Computed values

At the r²SCAN level, Ta₈Ni₃C (space group P422) shows a calculated bandgap energy of 0.00 eV.
According to LDA (VWN), ZrCoGe2 (space group P4/nmm) has a calculated bandgap energy of 0.00 eV.
At the HSE06 level, AuBiS₂ (space group R3̄m) (-1.5% (0001) biaxial strain) shows a calculated bandgap energy of 1.41 eV.
At the HSE06 level, CsRb2InBr3Cl (space group Pm) (-1.6% biaxial strain in the (001) plane) shows a calculated bandgap energy of 4.14 eV.
At the HSE06 level, ZrTiRu (space group I4mm) shows a calculated bandgap energy of 0.00 eV.
At the HSE06 level, HfTiTaSn (space group P4mm) shows a calculated bandgap energy of 0.00 eV.
According to WC, Na₂CaCl₄ (space group Cmmm) has a calculated bandgap energy of 5.31 eV.
According to GW (G0W0 from HSE06), InGa2Al2P5 (space group Cm) has a calculated bandgap energy of 2.47 eV.
According to HSE12s, Ag2Zn (space group I4/mmm) has a calculated bandgap energy of 0.00 eV.
According to r²SCAN+rVV10, GaBNAs (space group P6̄m2) has a calculated bandgap energy of 0.31 eV.
According to LDA, powellite (calcium molybdate) has a calculated bandgap energy of 3.46 eV. Experiment gives CaMoO4 (I41/a) a band gap of 4.5 eV (tetragonal scheelite, single crystal, optical absorption).
At the r²SCAN level, Ti2Ru3Ni (space group R-3m) shows a calculated bandgap energy of 0.00 eV.
At the HSE06 level, Al2Ir (space group Pmmm) (on the lattice of Al2Cu) shows a calculated bandgap energy of 0.00 eV.
According to revTPSS, HfZrSnSe6 (space group R3) (remark: doubtful: the gap is so narrow that the bands may be crossed or inverted) has a calculated bandgap energy of 0.06 eV.
At the r²SCAN+rVV10 level, MgGa₂SnO₆ (space group P3̄m1) shows a calculated bandgap energy of 1.05 eV.
According to HSE03, Ga₉NAs₈ (space group P31m) (+2.4% (101̄0) biaxial strain) has a calculated bandgap energy of 0.00 eV.
According to DD-PBE0, Na2AsF5 (space group I4mm) has a calculated bandgap energy of 9.25 eV.
According to HSE03, La₆MnZnN₂ (space group I4/mmm) has a calculated bandgap energy of 0.00 eV.
According to HISS, TiCuZn (space group P4mm) (on the lattice of TiRhZn) has a calculated bandgap energy of 0.00 eV.
According to r²SCAN, gallium niobate (space group I4̄) (same cell size and shape as GaVO₄) has a calculated bandgap energy of 5.20 eV.
At the PBEsol level, boron arsenate (space group F4̄3m) (remark: doubtful: two programs disagree under PBEsol) shows a calculated bandgap energy of 3.51 eV.
According to HSE06, SrY₂F₈ (space group C2/m) (uniaxial strain ∥ [001]: -1.5%, transverse dimensions constant) has a calculated bandgap energy of 9.45 eV.
According to WC, In₂AlN₃ (space group P3̄m1) (under an applied pressure of 3 GPa) has a calculated bandgap energy of 1.23 eV.
At the SCAN+rVV10 level, Rb₂SeCl₄IBr (space group I4mm) (+2.4% (110) biaxial strain) shows a calculated bandgap energy of 1.89 eV.
According to AM05, Ba3MgO4 (space group P63/mmc) has a calculated bandgap energy of 0.55 eV.
According to PBEsol+DMFT, RbKNaTiOF₅ (space group Imm2) has a calculated bandgap energy of 4.88 eV.
According to HSE06, tetragonal strontium tungstate (-0.75% strain applied along the [110] axis) has a calculated bandgap energy of 6.06 eV.
According to HLE17, RhAsSe (space group P2₁3) (-1.5% (111) biaxial strain) has a calculated bandgap energy of 0.64 eV.
According to HISS, ordered In₀.₈Ga₀.₂Sb (space group R3m) (remark: doubtful) has a calculated bandgap energy of 0.38 eV. When In0.8Ga0.2Sb (alloy, F-43m) is measured, the band gap is 0.23 eV (polycrystal, 300 K, electrical and optical).
At the WC level, NbAg₄ (space group I4/m) (-1% (001) biaxial strain) shows a calculated bandgap energy of 0.00 eV.
At the HISS level, Ta3Nb5Au2 (space group Amm2) shows a calculated bandgap energy of 0.00 eV.
According to HSE06, CdSbP (space group I2₁2₁2₁) (same cell size and shape as CdAsP) has a calculated bandgap energy of 0.72 eV.